Calculated properties

ZrSn2PtSe8, sheet, +2.25% biaxial strain in its plane by r²SCAN → ionization energy 6.2 eV
tin germanide (SnGe) (space group R-3m), under biaxial strain of +3% in the (0001) plane by r²SCAN → density of states within about 0.2 eV of the Fermi level 0.153 states/eV per atom, mean Fermi velocity 4.716 10⁵ m/s, energy relative to the unstrained cell 15.23 meV/atom, mean in-plane stress, positive in tension 2.776 GPa
zirconium nitride (space group P6$_{3}$/mmc) by PBEsol → density of states within about 0.2 eV of the Fermi level 0.310 states/eV per atom
magnesium zinc selenide (MgZnSe$_{2}$) (space group R-3m), -1% [0001] uniaxial strain by PET-OMat-S (machine-learned potential) → lowest optical phonon at the zone centre (negative if imaginary) 39.94 cm⁻¹
Hf3W3C5 (space group Cm), +1% biaxial strain in the (001) plane by PBE → density of states within about 0.4 eV of the Fermi level 0.366 states/eV per atom
hafnium zirconium selenide (Hf$_{3}$ZrSe$_{8}$) (space group C2/m), +2% (100) biaxial strain, out-of-plane dimension fixed by r2SCAN+D3(BJ) → calculated band gap 0.8 eV
CoPtCu (space group P3m1), +1.6% biaxial strain in the (0001) plane by LDA → density of states within about 0.2 eV of the Fermi level 0.989 states/eV per atom, mean Fermi velocity 3.475 10⁵ m/s, spin polarisation near the Fermi level -62.19 %, largest spin moment on one atom 1.703 μB
Cs4As3Cl3 (space group Cm) by LAK (remark: doubtful) → hole mass (harmonic mean over directions) 6.115 m_e
intermetallic CaMg$_{2}$Bi$_{2}$ (space group P-3m1), +1.5% [0001] uniaxial strain by r2SCAN+D3(BJ) → hole mass (harmonic mean over directions) 0.156 m_e, energy relative to the unstrained cell 1.158 meV/atom, uniaxial stress, positive in tension 0.932 GPa; vs lab value: unstrained CaMg2Bi2 (P-3m1): hole mass = 0.46 m_e (single crystal, density-of-states mass from room-temperature Seebeck and Hall data)
In$_{2}$CS (space group P3m1) by PBE → volume 21 Å³ per atom
BAs (space group Fmm2) by PBE (remark: doubtful: the gap is so narrow that the bands may be crossed or inverted) → calculated band gap 0.1 eV; vs lab value: BAs (cubic, F-43m): band gap = 1.81 eV
periclase (magnesium oxide), under biaxial strain of +2% in the (001) plane by PBE → hole mass (harmonic mean over directions) 0.832 m_e, energy relative to the unstrained cell 6.549 meV/atom, mean in-plane stress, positive in tension 5.241 GPa
3C-SiC (space group F-43m) by GFN1-xTB (tight binding) → energy relative to the P3m1 structure -678.6 meV/atom
aluminum hafnium zirconium carbide (Al$_{4}$HfZrC$_{5}$) (space group R3m) by optB88-vdW → density of states within about 0.4 eV of the Fermi level 0.159 states/eV per atom
Sn$_{4}$Ge$_{3}$Si$_{5}$ (space group Cm), under biaxial strain of +2% in the (100) plane by PBEsol → lattice constant a 9.988 Å, lattice constant b 4.217 Å, lattice constant c 16.35 Å, density 4.246 g/cm³, mean distance to the nearest neighbour 2.490 Å, shortest distance from Ge to its first shell of neighbours 2.425 Å
intermetallic NbCo$_{2}$Pt (space group P4/mmm), +2% [110] uniaxial strain by PET-OMat-S (machine-learned potential) → energy relative to the unstrained cell 5.080 meV/atom, uniaxial stress, positive in tension 5.868 GPa
intermetallic TaNiAl$_{2}$ (space group I4/mmm) by PBE → volume 15 Å³ per atom
lithium sodium silver selenide (Li$_{2}$Na$_{3}$Ag$_{3}$Se$_{4}$) (space group Cm) by PBE → electron effective mass 0.21 electron masses
Ag$_{5}$HgSbO$_{6}$ (space group P-31c), under biaxial strain of -3.6% in the (11-20) plane by PBE → calculated band gap 0.0 eV
yttrium scandate (space group P6$_{3}$/mmc), +0.8% [1-100] uniaxial strain by MACE-MPA-0 (machine-learned potential) → energy relative to the unstrained cell 0.412 meV/atom, uniaxial stress, positive in tension 1.204 GPa
cadmium carbonate (space group Pnma), lattice parameters set to SrCO$_{3}$ values by HSE06@PBE → calculated smallest direct gap 4.262 eV
gallium aluminum nitride (GaAl$_{3}$N$_{4}$) (space group Pm) by GLLB-SC → calculated band gap 5.3 eV; vs lab value: GaAl3N4 (alloy, P63mc): band gap = 5.2 eV (film, doped, 295 K, photoluminescence)
GeSb2SeTe3 (space group R3m), +1.6% biaxial strain in the (0001) plane by rev-vdW-DF2 → calculated band gap 0.0 eV
RuPdNi$_{2}$Si$_{2}$Ge$_{2}$ (space group Pm) by PBEsol → mean distance from the Ru site to its 10 nearest neighbours 2.617 Å
intermetallic WMo$_{7}$ (space group P2/m) by PBEsol → density of states within about 0.2 eV of the Fermi level 0.628 states/eV per atom
gallium aluminum oxide (GaAlO$_{3}$) (space group Cm) by r²SCAN → calculated band gap 4.0 eV; vs lab value: GaAlO3 (alloy, R-3c): band gap = 6.45 eV (film, XPS energy-loss onset)
HgZnCl4, sheet by LAK → electron affinity 4.5 eV
TiSi2O6 (space group C2), -2% uniaxial strain along [010] by PBEsol (remark: doubtful) → electron effective mass 6.81 electron masses
tungsten molybdenum telluride (WMoTe$_{4}$), freestanding sheet, biaxially strained in plane by +1% by revPBE → work function 4.3 eV
magnesium metagermanate (space group I4/mcm) by rigid-ion Morse (force field) (remark: without LO-TO splitting) → highest zone-center phonon 1011 cm⁻¹; vs lab value: MgGeO3 (R-3): highest zone-centre phonon = 722 cm⁻¹ (powder, Raman and infrared spectroscopy)
Li2CdSiTe4 (space group I-4), +4.5% shear strain between [100] and [001] by PBE → hole mass (harmonic mean over directions) 0.421 m_e, energy relative to the unstrained cell 3.119 meV/atom, shear stress 0.702 GPa
Bi$_{2}$Te$_{2}$Se, freestanding sheet by PBE (remark: without LO-TO splitting) → highest zone-center phonon 152 cm⁻¹